Calculated properties

Task: estimate the r²SCAN result for tetragonal scheelite bismuth vanadate in I41/a.
Answer: net magnetic moment μ 0.0 Bohr magnetons per atom

Task: estimate the HSE result for ScNbO2(SeO3)2 in P21/c.
Answer: mean atomic volume 16 Å^3/atom

Q: What does r²SCAN give for AgV2O6 in P-1?
A: The min. optical phonon freq. is 116 cm^-1.

Q: What does r²SCAN give for B32 LiGa?
A: The heat of formation is -0.4 eV/atom.
When it is measured, the formation enthalpy is -69 kJ/mol, or -0.36 eV per atom (by direct reaction calorimetry).

Q: What does r²SCAN give for CuInSnSe4 in I-4?
A: The shear elastic modulus is 18 GPa and the modulus of elasticity is 46 GPa.

Task: estimate the r²SCAN result for HoFe2Ge2 in I4/mmm.
Answer: mass density 8.51 g/cm^3, signed distance to the hull of all other phases (positive above) -31 meV per atom and N(EF) 0.31 per eV per atom

Q: What does r²SCAN give for CrNi6Ga in P4/mmm?
A: The mean atomic volume is 11 Å^3/atom.

Task: estimate the r²SCAN result for ScTaC in Pmmn.
Answer: net magnetic moment μ 0.0 Bohr magnetons per atom

Q: What does r²SCAN+rVV10 give for NbCrGe in P-62m?
A: The heat of formation is -0.3 eV/atom.

Task: estimate the harmonic phonons in HSE06 (as a correction to r²SCAN's) result for BaMg2O3 in Immm.
Answer: HSE06-calculated single-axis √⟨u²⟩ of O at T = 298 K 0.08 angstrom and centroid of the O partial phonon DOS (HSE06) 381 cm^-1

Q: What does r²SCAN give for the YSn2 (131) surface in Cmcm?
A: The surface energy is 0.9 J m-2.

Task: estimate the r²SCAN result for Ni2Si in Pnma.
Answer: shear elastic modulus 72 GPa and modulus of elasticity 195 GPa
Measurements on Ni2Si (Pnma) find a Young's modulus of 160.88 GPa.